First-principles data

1. PbZrO4 in I4_1md, no. 109, (110) slab, 12.3 Å thick film: TASK valence band maximum below the vacuum level 7.89 eV
2. Al3Ni3PtCo in P4mm, no. 99, (110) slab, 10.0 Å thick film: BEEF-vdW vacuum work function 5.06 eV
3. Pd2Co2Ni2Si3 in Amm2: DFT-PBEsol ΔEf -0.57 eV per atom
4. ZnNbTi2 in I4/mmm, no. 139, (100) slab, 7.9 Å thick film: DFT-PBEsol average DOS within approximately ±0.2 eV of the Fermi level 1.328 states/eV per atom
5. chalcopyrite AlAgTe2, ruthenium dopant on a silver site, doped with 10% ruthenium: DFT-r2SCAN net spin magnetisation per cell 3 Bohr magnetons, max. atomic spin moment ms 2.111 Bohr magnetons
6. PdMg2 in I4/mcm, no. 140, (101) slab, 8.4 Å thick film: MS-PBEl (remark: doubtful: it includes the strain energy of another functional's geometry) surface energy per unit area 1.09 J/m^2
7. Sn3AsTe2 in C2/m, no. 12, (001) slab, 19.7 Å thick film: DFT-HSE06 vacuum work function 4.73 eV
8. β-Cr2N in P-31m, B substituting for N (site 1 of 2), 16.7% B: BEEF-vdW average DOS within approximately ±0.4 eV of the Fermi level 1.181 states/eV per atom
9. CoNb3 in Pm-3n, no. 223, neutral cobalt on the niobium site, 32-atom simulation cell: DFT-r2SCAN average DOS within approximately ±0.4 eV of the Fermi level 0.988 states/eV per atom
10. La2ScTe2S2 in I4/mmm, (100) surface, 4.8 Å film: DFT-PBEsol surface energy per unit area 0.50 J/m^2
11. Mo2As3 in C2/m, no. 12: DFT-HSE06 volume 17.0 Å³ per atom
12. TcP3 in Pnma, no. 62: HISS computed energy gap 1.07 eV
13. SrBi2O4 in C2/m, Re substituting for Bi (site 1 of 2), 1 in 8: DFT-HSE06 computed maximum bandgap in the neighbourhood of the Fermi energy 1.681 eV, computed energy of the lowest unoccupied state relative to the highest occupied state 1.100 eV
14. ordered LaPtSi0.5Ge1.5 in Amm2, no. 38: DFT-r2SCAN volume 20.8 Å³ per atom
15. Fe2Si in P-3m1, no. 164: DFT-PBEsol average DOS within approximately ±0.4 eV of the Fermi level 0.672 states/eV per atom, degree of spin polarisation around EF 22.73 %, max. atomic spin moment ms 2.553 Bohr magnetons
16. IrPtPd2Ge4 in Pm: PET-OMAD-S (machine-learned potential) ΔEf -0.49 eV per atom
17. Mn2As in F-43m, no. 216: DFT-PBEsol (remark: doubtful) volume 13.6 Å³ per atom [experiment: Mn2As (P4/nmm): volume = 14.86 Å³/atom (diffraction)]
18. Ga2RaBr6 in R3, no. 146, freestanding sheet, thickness of 2 layers: r2SCAN+D3(BJ) (remark: doubtful) electron affinity χ 3.27 eV
19. MgIn7 in Fm-3m, neutral Mg-on-In antisite (next to 12 In), 32-atom cell: DFT-r2SCAN average outward displacement of the defect's nearest neighbors -0.039 angstrom, maximum host-atom displacement 0.039 angstrom
20. SnCs2Br4I2 in I4/mmm, no. 139, (100) slab, 15.9 Å thick film: AM05 (remark: doubtful: it includes the strain energy of another functional's geometry) surface energy per unit area 0.07 J/m^2
21. Au2Nb in P6/mmm, no. 191, antimony dopant on a niobium site, doped with 11.1% antimony: DFT-PBEsol average DOS within approximately ±0.4 eV of the Fermi level 0.457 states/eV per atom
22. AlZn7 in I4/mmm, no. 139, (100) slab, 3.9 Å thick film: HISS (remark: doubtful: it includes the strain energy of another functional's geometry) surface energy per unit area 1.00 J/m^2
23. Ti4NbC3N2 in R-3m, neutral Nb vacancy, 40-atom cell, from the pure elements: PET-OMat-S (machine-learned potential) E_f 5.24 eV
24. Ni4Rh in I4/mmm, no. 139, (110) slab, 5.4 Å thick film: DFT-r2SCAN computed energy gap 0.00 eV